Computed values

At the B3LYP level, CaCu5-type LaNi5 (P6/mmm) shows a net moment of 0.27 μB/atom.
According to r2SCAN, SnVRh₂ (I4/mmm) (remark: in its own antiferromagnetic order) has a net moment of 0.00 μB/atom.
According to r2SCAN+D3, scacchite (manganese(II) chloride) (R3̄m) (remark: D3 may have made this false; in its own antiferromagnetic order) has a net moment of 0.00 μB/atom.
At the LDA level, 1T-TiTe2 (P-3m1) shows a net moment of 0.00 μB/atom.
At the r2SCAN+D4 level, full-Heusler SnMnCo₂ shows a net moment of 1.29 μB/atom. When it is measured, the saturation moment per atom is 1.27 μB (saturation magnetisation).
At the revTPSS level, D03 GaFe₃ (Fm3̄m) shows a net moment of 1.54 μB/atom.
According to revTPSS, Fe₂Ge₃ (P4̄c2) has a net moment of 0.00 μB/atom.
At the PBE0 level, EuB6 (Pm-3m) shows a net moment of 1.00 μB/atom. When it is measured, the saturation moment per atom is 1 μB (cubic hexaboride).
At the PBE+U level, gillespite I (FeBaSi₄O₁₀) shows a net moment of 0.25 μB/atom.
According to r2SCAN+rVV10, manganese niobate (MnNb₂O₆) (Pbcn) (remark: in its own antiferromagnetic order) has a net moment of 0.00 μB/atom.
At the BEEF-vdW level, hexagonal GaPtMn (P6₃/mmc) (remark: in its own antiferromagnetic order) shows a net moment of 0.00 μB/atom. As measured, it has a net moment of 1.1 μB/atom (saturated by a field of about 0.5 T along c, from 2 to 50 K, by magnetometry, on a single crystal).
At the r2SCANh level, Heusler Ni2VSn (Fm-3m) (remark: in its own antiferromagnetic order) shows a net moment of 0.00 μB/atom.
At the r2SCANh level, CrBr3 (R-3) shows a net moment of 0.75 μB/atom. Experimentally, CrBr3 (R-3) has a saturation moment per atom of 0.75 μB (layered rhombohedral, magnetization).
According to LDA, LaIr3 (R-3m) has a net moment of 0.00 μB/atom.
At the r2SCAN+D4 level, corundum-type Nb₂Co₄O₉ (remark: in its own antiferromagnetic order) shows a net moment of 0.00 μB/atom.
According to revTPSS, Pt₃Co (Pm3̄m) has a net moment of 0.70 μB/atom. Experiment gives it a saturation moment per atom of 0.7 μB.
At the HSEsol level, La4FeSb2Se10 (Pbcm) (remark: in its own antiferromagnetic order) shows a net moment of 0.00 μB/atom.
According to rVV10, C15 V₂Ta (Fd3̄m) has a net moment of 0.00 μB/atom.
According to PBE+D3, A15 Cr3Ga (Pm-3n) has a net moment of 0.00 μB/atom.
According to vdW-DF3-opt2, rock-salt europium monoxide has a net moment of 3.45 μB/atom. In experiments on it, the saturation moment per atom is 3.4 μB (NaCl type, 0 K).
According to r2SCAN, NiTiSb (F4̄3m) (remark: in its own antiferromagnetic order) has a net moment of 0.00 μB/atom.
At the PBEsol level, HoMnO3 (P63cm) (remark: in its own antiferromagnetic order; 4f moments left out) shows a net moment of 0.00 μB/atom.
According to BEEF-vdW, manganese bismuth telluride (Bi₂MnTe₄) (R3̄m) (remark: in its own antiferromagnetic order) has a net moment of 0.00 μB/atom.
At the revPBE+D3 level, potassium red bronze (Mo₃KO₉) shows a net moment of 0.00 μB/atom.
At the r2SCAN+D3 level, Ta₂Mn₃O₈ (I4₁/a) (remark: D3 may have made this false; in its own antiferromagnetic order) shows a net moment of 0.00 μB/atom.
At the vdW-DF3-opt2 level, cubic perovskite TlMnCl3 (Pm-3m) (remark: in its own antiferromagnetic order) shows a net moment of 0.00 μB/atom.
At the revPBE+D3 level, GdNO₅H₂ (P2₁) (remark: in its own antiferromagnetic order) shows a net moment of 0.00 μB/atom.
According to r2SCAN+D3, ilmenite NiTiO3 (R-3) (remark: in its own antiferromagnetic order) has a net moment of 0.00 μB/atom. In the lab, NiTiO3 (R-3) shows a saturation moment per atom of 0.446 μB (in a saturating field, 1.5 K, pulsed-field magnetisation).
According to AM05, Cu2MnAl Heusler alloy (Fm-3m) has a net moment of 0.86 μB/atom. When it is measured, the saturation moment per atom is 1.02 μB (0 K).
According to B3LYP, Os₂RbO₆ β-pyrochlore (remark: in its own antiferromagnetic order) has a net moment of 0.00 μB/atom.
According to RPBE, α-bismuth ferrite (remark: in its own antiferromagnetic order) has a net moment of 0.00 μB/atom. In experiments on BiFeO3 (perovskite), the saturation moment per atom is 0.01 μB (in a saturating field, 5 K, weak ferromagnetism of canted antiferromagnet, epitaxial film, SQUID magnetometry).
According to r2SCAN0, La3Ni (Pnma) has a net moment of 0.04 μB/atom.